Calculated properties

cubic potassium fluoborate (space group F-43m, no. 216) by DFT (r2SCAN) => formation energy -3.19 eV per atom [measured: KBF4 (Pnma): formation enthalpy -1887 kJ/mol (single crystal, 298 K, reaction calorimetry)]
Cs2CuP (space group Cmcm) by DFT (r2SCAN) => formation energy -0.40 eV per atom
rhombohedral LiPb (space group R-3m, no. 166) by r2SCAN+rVV10 => formation energy -0.31 eV per atom [measured: LiPb (ζ): formation enthalpy -61.2 kJ/mol]
Li3Pd2Br7 (space group P-1), no spin by r2SCAN+rVV10 => formation energy -0.97 eV per atom
monoclinic KNa2Al3F12 (space group C2, no. 5) by DFT (r2SCAN) => formation energy -3.58 eV per atom
CuTe (space group P63/mmc) by r2SCAN+rVV10 => formation energy 0.01 eV per atom [measured: CuTe (Pmmn): formation enthalpy -0.1202 eV/atom (powder, 298 K, high-speed emf)]
tetragonal Ba3H2I3F (space group P4/nmm, no. 129) by r2SCAN+rVV10 => formation energy -2.06 eV per atom
MgBe2As2 (space group P-3m1) by HSE06+D3 => formation energy -0.44 eV per atom
YMgCu (space group P-62m) by DFT (r2SCAN) => formation energy -0.21 eV per atom
LiCaSi (space group Immm) by DFT (r2SCAN) => formation energy -0.30 eV per atom
CsK3HgS2 (space group P3m1) by DFT (r2SCAN) => formation energy -1.01 eV per atom
monoclinic sodium hexafluorohafnate(IV) (space group P21/c, no. 14) by DFT (r2SCAN) => formation energy -3.66 eV per atom
cubic CaCd2In (space group Fm-3m, no. 225) by DFT (r2SCAN) => formation energy -0.30 eV per atom
trigonal Li6CuSi2 (space group P3m1, no. 156) by DFT (r2SCAN) => formation energy -0.27 eV per atom
trigonal Ce(HPO3)2 (space group P-3m1, no. 164) by r2SCAN+rVV10 => formation energy -2.27 eV per atom
orthorhombic cadmium diphosphide by r2SCAN+rVV10 => formation energy -0.18 eV per atom
orthorhombic K2PdIF3 (space group Amm2, no. 38) by DFT (r2SCAN) => formation energy -2.04 eV per atom
Mn3Pd3Ge2As (space group P-62m) by DFT (r2SCAN) => formation energy -0.39 eV per atom
orthorhombic CeRuGeSi (space group Cmcm, no. 63) by DFT (r2SCAN) => formation energy -0.88 eV per atom
monoclinic YBr3(ClO2)2 (space group P2/c, no. 13) by r2SCAN+rVV10 => formation energy -0.82 eV per atom
orthorhombic LaBiS3 (space group Pnma, no. 62) by DFT (r2SCAN) => formation energy -1.46 eV per atom
rhombohedral trizinc tellurate (space group R3, no. 146) by DFT (r2SCAN) => formation energy -1.44 eV per atom
Ge2TeBr2 (space group R-3m) by vdW-DF-cx => formation energy -0.35 eV per atom
rhombohedral barium selenite (space group R3m, no. 160) by DFT (r2SCAN) => formation energy -1.98 eV per atom [measured: BaSeO3 (P21/m): formation enthalpy -1041 kJ/mol]
tetragonal calcium pernitride (space group I4/mmm, no. 139) by DFT (r2SCAN) => formation energy -0.65 eV per atom
rhombohedral praseodymium cobaltate (space group R-3c, no. 167) by DFT (r2SCAN) => formation energy -2.50 eV per atom
KNaAu2H6 (space group Cmme) by DFT (r2SCAN) => formation energy -0.19 eV per atom
CaPdBr6 (space group R-3) by rev-vdW-DF2 => formation energy -0.86 eV per atom
V3Co (space group Pm-3n) by DFT (r2SCAN) => formation energy -0.16 eV per atom
monoclinic Ca4Tl3Ge4 (space group C2/m, no. 12) by DFT (r2SCAN) => formation energy -0.47 eV per atom
Rb2Nb2OSe5 (space group P21) by r2SCAN+rVV10 => formation energy -1.35 eV per atom
tetragonal LaNi2Sn2 (space group P4/nmm, no. 129) by DFT (r2SCAN) => formation energy -0.57 eV per atom